Relaxed structures from a DFT study of AlAs (F-43m) with C on 3.12% of the As sites (6.8×10²⁰ cm⁻³); periodic array of neutral dopants, at the undoped r2SCAN lattice

They can include metastable forms, forms that only their symmetry keeps from distorting, and reference structures, such as a clean host or a free molecule. Many lattices were held, and may come from another functional.

A doped cell (32 Al, 31 As and 1 C atoms), relaxed in r2SCAN on the undoped crystal's lattice:
64
Lattice="11.3574 0 0 0 11.3574 0 0 0 11.3574" pbc="T T T"
Al 2.842 2.813 0
Al 0.003 5.7 0.001
Al 8.545 8.517 0
Al 5.659 11.354 0.001
As 1.404 1.347 1.351
As 7.102 1.412 1.416
As 4.256 4.258 1.416
As 9.946 4.256 1.416
As 7.099 7.102 1.415
As 1.444 7.166 1.352
As 4.193 9.915 1.351
As 10.011 9.956 1.351
Al 0.016 2.802 2.807
Al 5.681 2.837 2.84
Al 2.83 5.71 2.808
Al 8.522 5.679 2.839
Al 0.004 8.516 2.818
Al 5.648 8.529 2.807
Al 8.555 11.342 2.807
Al 2.842 11.354 2.818
As 4.257 1.413 4.261
As 9.946 1.412 4.26
As 1.422 4.257 4.26
As 7.102 4.258 4.26
As 4.256 7.103 4.26
As 9.946 7.101 4.261
As 1.422 9.936 4.261
As 7.1 9.936 4.26
Al 2.83 2.804 5.713
Al 8.522 2.836 5.682
Al 0.016 5.71 5.714
Al 5.68 5.678 5.681
Al 2.841 8.517 5.704
Al 8.554 8.529 5.713
Al 5.648 11.342 5.714
Al 0.004 11.354 5.705
As 7.1 1.412 7.106
As 4.257 4.256 7.105
As 9.946 4.257 7.105
As 7.103 7.101 7.105
As 1.445 1.348 7.17
As 1.403 7.165 7.171
As 10.01 9.914 7.17
As 4.193 9.956 7.17
Al 0.004 2.813 8.521
Al 5.648 2.803 8.533
Al 2.842 5.699 8.521
Al 8.555 5.71 8.533
Al 5.659 8.516 8.52
Al 8.546 11.355 8.521
Al 0.255 8.766 8.771
Al 2.591 11.104 8.771
As 4.193 1.347 9.918
As 1.422 4.257 9.94
As 7.1 4.258 9.939
As 10.011 7.166 9.917
C 1.424 9.935 9.94
As 7.101 9.935 9.938
As 10.011 1.348 9.963
As 4.193 7.166 9.961
Al 2.592 8.766 11.109
Al 0.255 11.103 11.108
Al 8.554 2.804 11.346
Al 5.648 5.71 11.346
